DFT results

When CaHf3S6F2 [R-3m] is calculated with r2SCAN+rVV10, the net magnetic moment μ is 0.00 Bohr magnetons per atom. We ran DFT-r2SCAN on lead hexaboride [Pm-3m] and found that its net magnetic moment μ is 0.00 Bohr magnetons per atom. We ran r2SCAN+rVV10 on AcPtSb [P213] and found that its net magnetic moment μ is 0.00 Bohr magnetons per atom. We ran DFT-HSE06 on K2TcOF4 [P4/mmm] and found that its net magnetic moment μ is 0.00 Bohr magnetons per atom. We ran DFT-r2SCAN on Er4Y3Ir2Po2F2 [Imm2] (remark: 4f moments left out) and found that its net magnetic moment μ is 0.00 Bohr magnetons per atom. When alpha-TeO2 [P41212] is calculated with DFT-HSE06, the net magnetic moment μ is 0.00 Bohr magnetons per atom. We ran DFT-HSE06 on CaCd2As2 [P-3m1] and found that its net magnetic moment μ is 0.00 Bohr magnetons per atom. When TmOF [R-3m] is calculated with DFT-r2SCAN (remark: 4f moments left out), the net magnetic moment μ is 0.00 Bohr magnetons per atom. When NaPd2AlO6 [P-31m] is calculated with r2SCAN+rVV10, the net magnetic moment μ is 0.00 Bohr magnetons per atom. When CaLa2Au3Pb3 [Imm2] is calculated with DFT-r2SCAN, the net magnetic moment μ is 0.00 Bohr magnetons per atom. When Pd2BeAl [P4/mmm] is calculated with DFT-r2SCAN, the net magnetic moment μ is 0.00 Bohr magnetons per atom. Measurements on Sr2CrOsO6 (R-3) find a saturation moment per atom of 0.022 μB (polycrystal, 4.5 K, vibrating-sample magnetometry up to 35 T). When Sr2CrOsO6 [P21/m] is calculated with r2SCAN+U, the net magnetic moment μ is 0.00 Bohr magnetons per atom. When CaCoO3 [Pnma] is calculated with DFT-r2SCAN, the net magnetic moment μ is 0.20 Bohr magnetons per atom. We ran DFT-r2SCAN on Ca9Si3Sb2 [I-4m2] and found that its net magnetic moment μ is 0.00 Bohr magnetons per atom. We ran DFT-r2SCAN on Nb4Co7Ga2Ge2 [P-421m] and found that its net magnetic moment μ is 0.47 Bohr magnetons per atom. We ran r2SCAN+rVV10 on Cs2Rb2OBr2 [I4/mmm] and found that its net magnetic moment μ is 0.00 Bohr magnetons per atom. We ran DFT-PBEsol on KCo2Sb2 [I4/mmm] and found that its net magnetic moment μ is 0.00 Bohr magnetons per atom. When YPd2Bi [Fm-3m] is calculated with DFT-r2SCAN, the net magnetic moment μ is 0.00 Bohr magnetons per atom. Experiment gives USbSe (P4/nmm) a saturation moment per atom of 0.56 μB (5 K, spontaneous moment from easy-axis magnetisation). We ran DFT-PBE on USbSe [P4/nmm] and found that its net magnetic moment μ is 0.92 Bohr magnetons per atom. We ran DFT-r2SCAN on CoNiB2 [Pmmn] (remark: the magnetic order is undecided) and found that its net magnetic moment μ is 0.00 Bohr magnetons per atom. When GdPdHg [P-62m] is calculated with DFT-r2SCAN, the net magnetic moment μ is 2.48 Bohr magnetons per atom. When VO [Pm-3m] is calculated with r2SCAN+U+rVV10, the net magnetic moment μ is 0.00 Bohr magnetons per atom. We ran DFT-r2SCAN on Ba2Mn2SnAs4 [P-4m2] and found that its net magnetic moment μ is 0.00 Bohr magnetons per atom. We ran DFT-r2SCAN on PdTiF6 [Fm-3m] and found that its net magnetic moment μ is 0.00 Bohr magnetons per atom. We ran PBE+U on PbMnF4 [Fdd2] and found that its net magnetic moment μ is 0.00 Bohr magnetons per atom. When ScTiCo2H6 [Amm2] is calculated with DFT-r2SCAN, the net magnetic moment μ is 0.30 Bohr magnetons per atom. When NaBeSb [P-6m2] is calculated with DFT-r2SCAN, the net magnetic moment μ is 0.00 Bohr magnetons per atom. When SrZnOTe [P63mc] is calculated with DFT-HSE06, the net magnetic moment μ is 0.00 Bohr magnetons per atom. We ran optB86b-vdW on PdTeI4 [P21/c] and found that its net magnetic moment μ is 0.00 Bohr magnetons per atom. We ran DFT-PBE on TmNi3RuB4 [Pmn21] (remark: 4f moments left out) and found that its net magnetic moment μ is 0.00 Bohr magnetons per atom. When NaBaAgC4 [R3m] is calculated with DFT-r2SCAN, the net magnetic moment μ is 0.00 Bohr magnetons per atom. We ran DFT-r2SCAN on tricadmium tellurate [R3] and found that its net magnetic moment μ is 0.00 Bohr magnetons per atom.